trigonal Pb₂SnI₆ in P-3m1, No. 164, (0001)-plane biaxial strain: -1.5% / HSE06@PBE / computed smallest valence-to-conduction band gap at the same k-point 2.524 eV
orthorhombic germanium monosulfide in Pnma, No. 62 / HSE06@PBE / computed smallest valence-to-conduction band gap at the same k-point 1.771 eV [measured: smallest direct gap 1.6 eV (single crystal, room-temperature absorption)]
rhombohedral thallium bismuth sulfide (TlBiS₂) in R-3m, No. 166, (0001)-plane biaxial strain: +0.75% / HSE06@PBE / computed smallest valence-to-conduction band gap at the same k-point 0.872 eV [measured: unstrained TlBiS2 (R-3m): band gap 0.4 eV]
zinc-blende boron phosphide in F-43m, No. 216, +1.5% [111] uniaxial strain / GW (G0W0 from PBE) / computed smallest valence-to-conduction band gap at the same k-point 4.047 eV [measured: BP (F-43m): smallest direct gap 4.25 eV (film, photo- and electroreflectance)]